Simulation summary

formula, space group, case, measured, theory, remark, theoretical minimum direct energy gap [eV]
LaScO3, R-3c, -, LaScO3 (Pnma): band gap = 6.0 eV (onset of optical conductivity), WC, -, 4.054
Ba3HfTi2O9, Amm2, -, -, revPBE, -, 2.340
ScGa2AlO6, R3, -, -, GW (G0W0 from PBE), -, 6.144
HfSSe3Sn, "P3m1, no. 156", +1.5% biaxial strain in the (0001) plane, -, HSE06@PBE, -, 1.769
PbBr2 (lead bromide), "Pnma, no. 62", -2% uniaxial strain along [100], -, rev-vdW-DF2, -, 2.471
SnGeSi2O8, C2, -, -, HSE06@PBE, -, 5.282
MgPb2S2Se, "Imm2, no. 44", "+1.5% biaxial strain in the (100) plane, other dimensions held", -, HSE06, -, 1.735
Cd4Hg2SSe5, "P3m1, no. 156", +1.6% biaxial strain in the (11-20) plane, -, HSE06+D3(BJ), "doubtful: the step to a band edge, which was taken from another method's bands, may not hold here", 0.592
MgZn2O3, Cm, +3.6% biaxial strain in the (100) plane, "MgZn2O3 (alloy, P63mc): band gap = 3.99 eV (film, optical transmission)", PBEsol, -, 1.167
beta-SnF2, P212121, -, -, HSE06@PBE, -, 4.811
BBe2CsF2O3, "R32, no. 155", at 5 GPa, BBe2CsF2O3 (R32) at ambient pressure: optical gap = 8.23 eV (UV absorption edge), r2SCAN, -, 7.415
Ga2N5Sc3, "I4/mmm, no. 139", on the lattice of Sc3In2N5, -, r2SCAN, -, 0.622
HfO6Pb2Sn, "P4/mmm, no. 123", -, -, PBEsol, -, 2.407
ZnP4 (zinc tetraphosphide), "P41212, no. 92", -1.2% uniaxial strain along [100], -, PBE0@PBE, -, 1.983
Si2GeO6, C222, -, -, GLLB-SC, -, 8.064
HfSiO4 (hafnium silicate), "P21/c, no. 14", -, -, LDA, -, 3.063
cubic perovskite AlBiO3, -, at 2.5 GPa, -, PBEsol+D3, -, 1.909
Zn2SnO4 (zinc orthostannate), "Pbam, no. 55", -, -, r2SCAN, -, 1.993
Cl8S2Sb2Zn3, "C2/m, no. 12", -, -, HSE06@PBE, -, 3.784
ZrTiO4, Pmmn, -, "ZrTiO4 (alloy, Pbcn): band gap = 3.65 eV (diffuse reflectance at room temperature)", r2SCAN, -, 2.682
Zn2SiO4, I-42d, -0.75% biaxial strain in the (001) plane, "unstrained Zn2SiO4 (willemite, R-3): band gap = 5.4 eV", HSE06@PBE, -, 4.773
NbO5Ta, "Pm, no. 6", -2.25% uniaxial strain along [100], -, PBE0, -, 4.303
ZrF4 (zirconium tetrafluoride), "P2/c, no. 13", -, -, HSE06@PBE, -, 8.352
MoS4W, -, "2D sheet, +4.5% uniaxial strain in its plane, at right angles to a shortest lattice vector", -, HSEsol, -, 2.047
CdGePbS4, "I-4, no. 82", "+2.4% biaxial strain in the (001) plane, other dimensions held", -, HSE06@PBE, -, 3.092
Y2Sc2AlInN6, P2/m, "-4.5% biaxial strain in the (001) plane, other dimensions held", -, r2SCAN, -, 1.163
AlGaN2, "Pm, no. 6", -, -, HSE06@PBE, -, 4.295
GeSiP2, P3m1, at 2 GPa, -, GLLB-SC, -, 1.465
h-BN, P63/mmc, +0.8% uniaxial strain along [1-100], "BN (hexagonal (layered), P63/mmc): smallest direct gap = 6.42 eV (film, 300 K, photocurrent excitation spectroscopy)", GW (G0W0 from PBE), -, 5.070
cubic perovskite PbSnO3, Pm-3m, -, "PbSnO3 (Fd-3m): band gap = 2.8 eV (powder, UV-vis diffuse reflectance)", r2SCANh, -, 4.133
C2SiZr, "P63mc, no. 186", -2% biaxial strain in the (0001) plane, -, GW (G0W0 from PBE), -, 1.099
Se (selenium), "P3121, no. 152", "+2% biaxial strain in the (0001) plane, other dimensions held", unstrained Se (P3221): smallest direct gap = 1.95 eV (at an unstated temperature), HSE06, -, 1.334